First-principles data

Task: estimate the DFT-HSE06 result for BaAg2Al in No. 166.
Answer: elastic constant C13 17.23 GPa, elastic constant C33 63.12 GPa, elastic constant C44 9.96 GPa, Poisson's ratio (Hill average) 0.304, longitudinal speed of sound in a polycrystal 3.364 km/s and transverse speed of sound in a polycrystal 1.786 km/s

Task: estimate the LC-ωPBE result for AuIn3As2Te2 in No. 115.
Answer: theoretical smallest direct gap 4.292 eV

Q: What does DFT-r2SCAN give for BaIrNiCu in No. 160 ((0001)-plane biaxial strain: +1.6%, cell clamped out of plane)?
A: The density of states within about 0.2 eV of the Fermi level is 0.591 states/eV per atom, the mean Fermi velocity is 2.779 10⁵ m/s, the energy relative to the unstrained cell is 9.977 meV/atom and the mean in-plane stress, positive in tension is 4.581 GPa.

Task: estimate the revTPSS result for SrVF6 in R-3m.
Answer: largest spin moment on one atom 0.922 μB

Q: What does DFT-r2SCAN give for Zr2CO in No. 160 (in the Ti2CO lattice)?
A: The phonon-limited resistivity at 300 K is 13 μΩ cm.

Q: What does HISS give for CuSiSbS in No. 160?
A: The theoretical smallest direct gap is 1.996 eV.

Measurements on InSb (F-43m) find a highest zone-centre phonon of 180 cm⁻¹ (zinc blende, Raman spectroscopy).
Task: estimate the DFT-r2SCAN result for zinc-blende InSb in F-43m (remark: without LO-TO splitting).
Answer: highest zone-center phonon 174 cm⁻¹

Q: What does DFT (LDA) give for Na2InGaS4 in No. 121?
A: The static dielectric constant is 7.

Q: What does DFT-r2SCAN give for wurtzite BAs?
A: The highest zone-centre vibration of the computed cell is 709.9 cm⁻¹.

Task: estimate the r2SCAN-L result for TaSnSSe3 in P3m1.
Answer: density of states within about 0.2 eV of the Fermi level 0.603 states/eV per atom

Task: estimate the PET-OMat-S+D3(BJ) (machine-learned potential) result for Ga2Al5Sb7 in No. 160.
Answer: lowest optical phonon at the zone centre (negative if imaginary) 26.71 cm⁻¹, mean lattice thermal conductivity at 300 K 24.65 W/(m K), lattice thermal conductivity across the c axis at 300 K 25.86 W/(m K), lattice thermal conductivity along the c axis at 300 K 22.22 W/(m K) and mean lattice thermal conductivity at 300 K with a single isotope of each element 25.07 W/(m K)

Task: estimate the DFT-PBEsol result for MgZnGeSe2S2 in No. 5.
Answer: volume 23 Å³ per atom

Q: What does PET-OMat-S (machine-learned potential) give for HgSnSbBi in No. 160?
A: The formation energy is 0.1 eV per atom.

Q: What does HSE06+D3 give for TiAs2O6F2 in No. 147 (in the TiP2O6F2 lattice)?
A: The theoretical smallest direct gap is 5.217 eV.

Q: What does DFT-HSE06 give for TaMoCo4 in No. 216?
A: The lowest optical phonon at the zone centre (negative if imaginary) is -134.8 cm⁻¹.

Task: estimate the DFT-HSE06 result for V2TaSn in Cmcm (-0.75% biaxial strain in the (001) plane).
Answer: volume 16 Å³ per atom